Calculated properties

optB88-vdW gives Rb2Au6SiGe (R3m) an energy of formation of -0.21 eV per atom.
r2SCAN gives ZnSiBi2 (I-42d) a density of states within about 0.2 eV of the Fermi level of 0.024 states/eV per atom.
LDA predicts that NbSn2PtS8 (P2/m) has a volume of 20.0 Å³ per atom.
PBEsol predicts that Mg5Se2Te3 (R3m) has a lowest optical phonon at the zone centre (negative if imaginary) of 25.47 cm⁻¹.
GFN1-xTB (tight binding) predicts that InAl3P4 (P-4m2) has a volume of 22.7 Å³ per atom.
vdW-DF-C09 predicts that AlPN2 (P-4m2) (in the AlBN2 lattice) has a density of states within about 0.2 eV of the Fermi level of 0.326 states/eV per atom and a mean Fermi velocity of 6.104 10⁵ m/s.
HISS predicts that ruthenium aluminide (RuAl) (P213) (in the PtAl lattice) has a calculated band gap of 0.00 eV. As measured, unstrained RuAl (Pm-3m) has a band gap of 0 eV (metallic, no gap).
HSE06 predicts that Cu2GeS3 (Imm2) (-1.2% uniaxial strain along [001]) has a volume of 18.6 Å³ per atom.
PBEsol predicts that CsNa2BN2 (I4/mmm) has an elastic constant C13 of 30.25 GPa, an elastic constant C33 of 64.28 GPa, an elastic constant C44 of 16.82 GPa, a Poisson's ratio (Hill average) of 0.293, a longitudinal speed of sound in a polycrystal of 4.431 km/s and a transverse speed of sound in a polycrystal of 2.399 km/s.
HSE06 gives VGeAs (I4mm) a lowest optical phonon at the zone centre (negative if imaginary) of 171.6 cm⁻¹.
r2SCAN predicts that MgInAlO4 (R3m) (ε_[0001] = -1%, uniaxial) has a calculated band gap of 3.34 eV.
PET-OMat-S (machine-learned potential) predicts that CaHf2Pt2 (I4/mmm) (remark: without LO-TO splitting) has a top optical phonon of 180 cm⁻¹.
PBEsol predicts that Li2PdSb (F-43m) (remark: without LO-TO splitting) has a top optical phonon of 368 cm⁻¹.
SevenNet-0 (machine-learned potential) gives CdHgZn2S4 (R3m) an energy of formation of -0.57 eV per atom.
HSE06 gives Y2AuGe (Amm2) (remark: without LO-TO splitting) a top optical phonon of 180 cm⁻¹.
SCAN+rVV10 gives Hf3Pd (P4/mmm) a density of states within about 0.4 eV of the Fermi level of 0.932 states/eV per atom.
LDA predicts that MgCd2HgS4 (Pm) has a volume of 24.0 Å³ per atom.
LDA predicts that MgZn5GeO8 (Immm) has a calculated band gap of 1.54 eV.
PET-MAD-S 1.6 (machine-learned potential) predicts that VCrB2 (Amm2) has a volume of 8.6 Å³ per atom.
SevenNet-0 (machine-learned potential) predicts that BaSrGa2Sn2 (P4mm) (remark: without LO-TO splitting) has a top optical phonon of 129 cm⁻¹.
PET-OMAD-S (machine-learned potential) gives Mg4Hg2TeS5 (P1) a transverse speed of sound in a polycrystal of 1.861 km/s and an elastic Debye temperature of 214.0 K.
MACE-MPA-0 (machine-learned potential) predicts that CaZnO2 (P4/mmm) has a lowest optical phonon at the zone centre (negative if imaginary) of -132.1 cm⁻¹.
r2SCAN predicts that PtPd3 (Pmm2) has a density of 14.18 g/cm³, a mean distance to the nearest neighbour of 2.729 Å, a lattice constant a of 2.746 Å, a lattice constant b of 4.632 Å, a lattice constant c of 4.737 Å and a mean distance from the Pd site to its 12 nearest neighbours of 2.773 Å.
HSE06 predicts that BaLaCu2Ge2 (P4mm) has a lowest optical phonon at the zone centre (negative if imaginary) of 67.12 cm⁻¹.